First-principles data

Crystal  Space group  Method  Result  experiment
Zn₃Se₂Br₂  P4̄m2  r2SCAN+rVV10  cell volume per atom 25.0 A^3/atom  -
K₂Mg(SeO₃)₂  R3̄m  HSE06, of the electrons alone, at long wavelengths  birefringence 0.136; optical refractive index 1.657  -
SrAlO(BO₃)  Pccn  GGA-PBEsol  heat of formation -2.94 eV per atom  -
La2AcIn  P4/mmm  isotropic Eliashberg theory in PBEsol  superconducting transition temperature from isotropic Eliashberg theory 8.4 K  -
TlAsS2  R-3  r2SCAN+rVV10  calculated VBM–CBM gap 1.66 eV  TlAsS2 (lorandite, P21/c): band gap 2.25 eV (single crystal, polarized optical spectroscopy)
lithium magnesium hydride (Li₂MgH₄)  Pbam  DD-RSH-CAM  calculated VBM–CBM gap 5.87 eV  -
AgNbS2  P63/mmc  r2SCAN+rVV10  cell volume per atom 17.4 A^3/atom  -
GaAl2AsSe3  Pmm2  r2SCAN+rVV10 with independent particles and HSE06's gap, at 589 nm  birefringence Δn at 589 nm for a photon energy below the direct gap 0.009; refractive index n at 589 nm (below the direct band gap) 2.75  -
neodymium rhenium boride (NdRe₂B₂)  Fddd  r²SCAN  density 11.59 g/cm^3; formation energy with respect to competing phases 119 meV/atom; total DOS at the Fermi energy 0.49 per eV per atom  -
neodymium diantimonide  Cmce  r2SCAN+rVV10, from the Fermi surface  direction-averaged plasma frequency 3.48 eV  -
yttrium bismuth fluoride (YBiF₆)  Amm2  r²SCAN  magnetic moment 0.00 Bohr magnetons per atom  -
copper cadmium gallium telluride (CuCd₂GaTe₄)  I4̄2m  r2SCAN+rVV10  density 5.89 g/cm^3; formation energy with respect to competing phases 24 meV/atom; cohesive energy per atom 2.87 eV per atom  -
LaRuGeSi  Cmcm  r²SCAN  magnetic moment 0.00 Bohr magnetons per atom  -
Ba2CuIrN2  Pmmm  r²SCAN  cell volume per atom 20.1 A^3/atom  -
tantalum tetratelluride  P4/mcc  r2SCAN+rVV10  width of the transparency window above the lowest plasmon 0.00 eV; width of the hyperbolic energy window 0.02 eV; CIE 1976 a,b chroma 1; CIELAB L* 72; a* (+ red, − green) -1; b* (yellowness/blueness) 0.00  -
LiBeN  P4/nmm  r2SCAN+rVV10  heat of formation -1.03 eV per atom  -
thorium cadmium nitride (Th₃CdN)  Pm3̄m  phonons alone in PBEsol, at 300 K  300 K mean free path of conduction electrons 5.5 nm  -
PdPtPo₂  P3̄m1  GGA-PBE  cell volume per atom 24.1 A^3/atom  -
barium lanthanum chloride (Ba₂LaCl₇)  C2/c  r2SCAN+rVV10  cell volume per atom 27.2 A^3/atom  -
lutetium tin iodide (Lu₂SnI₂)  P3̄m1  GGA-PBEsol  room-temperature resistivity 88.1 μΩ cm  -
Rb3Au3As2  R-3m  an optimally tuned hybrid (PBE-based)  tuned percentage of short-range HF exchange 24.4 %; Wannier spread Ω of the orbital used for tuning 3.96 Å²  -
magnesium beryllium sulfide (MgBe₄S₅)  P2₁  HSE  calculated VBM–CBM gap 4.94 eV  -
silver antimony selenide  Fd3̄m  r2SCAN+rVV10  density 6.86 g/cm^3; formation energy with respect to competing phases 12 meV/atom; cohesive energy per atom 3.06 eV per atom  AgSbSe2 (halite, Fm-3m): density 6.6 g/cm³
ordered LiHg₀.₅Zn₀.₅  F4̄3m  r2SCAN+rVV10  width of the transparency window above the lowest plasmon 0.00 eV; width of the hyperbolic energy window 0.00 eV; CIE 1976 a,b chroma 12; CIELAB L* 95; a* (+ red, − green) -3; b* (yellowness/blueness) 11  -